Computed values

* cubic cadmium oxide (CdO) (space group Fm-3m), under uniaxial strain of -1.5% in the [001] direction: SCAN volume 13.1 Å³/atom; vs observed: unstrained CdO (Fm-3m): volume 12.94 Å³/atom (diffraction)
* cubic TiTaFeCo (space group F-43m): DFT (LDA) (remark: doubtful) volume 12.9 Å³/atom
* trigonal Ga<sub>2</sub>TeS (space group P-3m1), under uniaxial strain of -0.8% in the [1-100] direction: MACE-MPA-0+D3(BJ) (machine-learned potential) volume 25.9 Å³/atom
* trigonal SrCuO<sub>6</sub>I (space group P-31c), biaxially strained by -1% in the (0001) plane: DFT (r2SCAN) volume 13.5 Å³/atom